Computed values

We ran HSE06 on Ba7ZnBi2O2 (I4/mmm) and found that its sizes of the largest moments within atomic spheres (Zn) is 0.51 μB.

When YNi2PaO6 (P21/c) is calculated with HSE06, the sizes of the largest moments within atomic spheres (Ni) is 1.66 μB.

We ran HSE06 on Cs2U3MoO12 (R-3m) and found that its sizes of the largest moments within atomic spheres (Mo) is 1.00 μB.

We ran HSE06 on rhombohedral Ni5 O24 P6 Te1 (No. 146) and found that its sizes of the largest moments within atomic spheres (Ni) is 1.81 μB.

We ran HSE06 on orthorhombic Ag1 Bi1 Cu1 O4 (No. 74) and found that its sizes of the largest moments within atomic spheres (Cu) is 0.73 μB and its sizes of the largest moments within atomic spheres (O) is 0.14 μB.

When trigonal Bi1 Cr1 O6 U1 (No. 163) is calculated with HSE06, the sizes of the largest moments within atomic spheres (Cr) is 2.43 μB.

When rhombohedral Bi1 O12 Tl2 W3 (No. 166) is calculated with HSE06, the sizes of the largest moments within atomic spheres (Bi) is 0.13 μB and the sizes of the largest moments within atomic spheres (O) is 0.11 μB.

We ran HSE06 on Ag2CrO5 (C2/c) and found that its sizes of the largest moments within atomic spheres (O) is 0.45 μB and its sizes of the largest moments within atomic spheres (Ag) is 0.36 μB.

We ran HSE06 on Ca2ZrVO6 (C2/m) and found that its sizes of the largest moments within atomic spheres (V) is 0.78 μB.

We ran HSE06 on tetragonal K4 O5 Tc1 (No. 79) and found that its sizes of the largest moments within atomic spheres (Tc) is 0.47 μB.

When orthorhombic Br4 Cr1 In1 (No. 66) is calculated with HSE06, the sizes of the largest moments within atomic spheres (Cr) is 3.58 μB.

When orthorhombic NiCmO₃ (No. 62) is calculated with HSE06, the sizes of the largest moments within atomic spheres (Cm) is 6.39 μB and the sizes of the largest moments within atomic spheres (Ni) is 1.23 μB.

We ran HSE06 on C26H24CuN6O6 (P-1) and found that its sizes of the largest moments within atomic spheres (Cu) is 0.72 μB.

When ZnNi2IrO6 (R3) is calculated with HSE06, the sizes of the largest moments within atomic spheres (Ni) is 1.63 μB, the sizes of the largest moments within atomic spheres (Ir) is 1.10 μB and the sizes of the largest moments within atomic spheres (O) is 0.19 μB.

Measurements on CaFeO3 (Pnma) find an ordered moment of 3.5 μB (for Fe, the larger of two Fe moments, in a spiral model, at 15 K, by neutron diffraction, on a powder). We ran HSE06 on orthorhombic calcium ferrate(IV) (No. 74) and found that its sizes of the largest moments within atomic spheres (Fe) is 3.51 μB.

When monoclinic C₁₅H₁₅CuNO₅ (No. 4) is calculated with HSE06, the sizes of the largest moments within atomic spheres (Cu) is 0.74 μB.